First-principles data

According to r2SCAN+SOC, Sn3Si4C3 (R3m) ((0001) biaxial strain, ε = +3%) (remark: doubtful) has a density of states within about 0.2 eV of the Fermi level of 0.088 states/eV per atom and an energy relative to the unstrained cell of 17.51 meV/atom. According to DFT (LDA), LiCoNiGe (F-43m) has a density of states within about 0.4 eV of the Fermi level of 0.520 states/eV per atom. At the optB88-vdW level, Y2PtPd (Fm-3m) (remark: doubtful: it includes the strain energy of another functional's geometry) shows a formation energy of -1.1 eV per atom. According to hybrid DFT (HSE06), Sc4TiN4 (I4/m) (remark: doubtful: it includes the strain energy of another functional's geometry) has a formation energy of -1.8 eV per atom. At the DFT (r2SCAN) level, TaNbGaB (Cm) shows a formation energy of -0.5 eV per atom. According to hybrid DFT (HSE06), ordered RbIBr1.5Cl0.5 (R3m) (remark: doubtful: it includes the strain energy of another functional's geometry) has an energy of mixing from RbIBr2 and RbICl2 in the R-3m structure of 2.363 meV/atom. According to DFT (PBEsol), TaWNb2C4 (Pmm2) (with the lattice vectors of TaWMo2C4) has a resistivity at 300 K of 37 μΩ cm. According to PBEsol+SOC, Mn2Fe2N (P4/mmm) has a density of states within about 0.4 eV of the Fermi level of 1.081 states/eV per atom, a largest spin moment on one atom of 2.980 μB and a largest orbital moment on one atom, in size of 0.082 μB. According to DFT (PBEsol), In2Ga3AlN6 (P3m1) has a hole mass (harmonic mean over directions) of 0.470 m_e, a shear modulus (Hill average) of 82.22 GPa, a Young's modulus (Hill average) of 211.8 GPa, an elastic constant C11 of 279.6 GPa and an elastic constant C12 of 111.6 GPa. At the DFT (PBEsol) level, Mg3Pd2PtGa3 (P-62m) shows a formation energy of -0.6 eV per atom. At the DFT (r2SCAN) level, BAlAs2 (Pmm2) shows a volume of 18 Å³ per atom. At the hybrid DFT (HSE06) level, β-Mg2P2O7 shows a volume of 11 Å³ per atom. Experiment gives it a volume of 10.69 Å³/atom (diffraction). According to DFT (r2SCAN), ordered In0.25Al0.75P0.25Sb0.75 (R3m) has a lowest optical phonon at the zone centre (negative if imaginary) of 42.37 cm⁻¹. At the PBEsol+DMFT level, TiMo2Pt (P42/mmc) shows a largest lasting moment of a d shell in the paramagnet of 0.185 μB, a largest instantaneous moment of a d shell of 1.786 μB and a mass enhancement of the quasiparticles of 1.155. At the BLYP level, FeBi2 (Pnnm) shows a density of states within about 0.2 eV of the Fermi level of 0.817 states/eV per atom, a spin polarisation near the Fermi level of -40.49 % and a largest spin moment on one atom of 1.755 μB. According to hybrid DFT (HSE06), BaFeZnF6 (P312) (remark: doubtful: the result may have an error that comes from the set-up or the analysis) has a lowest optical phonon at the zone centre (negative if imaginary) of -608.2 cm⁻¹.